DFT results

Q: What does PBEsol give for the ordered Zr0.75Ti0.25Rh (110) surface (P4/mmm) (t_film = 4.4 Å)?
A: The calculated bandgap energy is 0.00 eV.

Q: What does HSE06@PBE give for the LaOS (110) surface (Cmce) (t_film = 8.0 Å)?
A: The calculated bandgap energy is 3.02 eV.
As measured, bulk LaOS (Cmce) has a band gap of 2.56 eV (powder, diffuse reflectance).

Task: estimate the PBEsol+D3+SOC result for chalcopyrite zinc germanium diphosphide.
Answer: calculated bandgap energy 1.15 eV
When it is measured, the band gap is 2.0 eV (single crystal, absorption edge and electroreflectance).

Task: estimate the HSE06 result for the PdRb2SSe (100) surface (Cmc21) (t_film = 3.7 Å).
Answer: calculated bandgap energy 1.49 eV

Task: estimate the HSE06 result for ordered CaS0.8Se0.2 (C2/m).
Answer: calculated bandgap energy 3.26 eV

Q: What does MS1 give for an atomically thin sheet of HfSe8SnTa2 (P2/m) (2-layer-thick film)?
A: The calculated bandgap energy is 0.00 eV.

Q: What does HSE12s give for a (100)-cut slab of CeCu2Si2 (thickness ~8 Å, Y replacing the outermost Ce atoms)?
A: The calculated bandgap energy is 0.00 eV.

Task: estimate the BLYP result for a (110) film of TiRh8 (about 11 Å thick ({100} on the underlying cubic axes), with Pt for the outermost Rh).
Answer: calculated bandgap energy 0.00 eV

Q: What does r2SCAN give for Al8P5BiAs2 (Pm)?
A: The calculated bandgap energy is 0.46 eV.

Task: estimate the HISS result for HfFeNiSi2 (I-4m2).
Answer: calculated bandgap energy 0.00 eV

Task: estimate the PBEsol result for the HfRh3Zr2 (010) surface (Immm) (t_film = 8.7 Å).
Answer: calculated bandgap energy 0.00 eV

Task: estimate the HISS result for the (010) surface of MgSc5N6 (C2/m) (14.2 Å film).
Answer: calculated bandgap energy 0.00 eV